First-principles data

r²SCAN gives CaF2 (Pnma) an atomic volume of 12.3 Å³ per atom. Measurements on CaF2 (Fm-3m) find a volume of 13.50 Å³/atom (100 K, diffraction).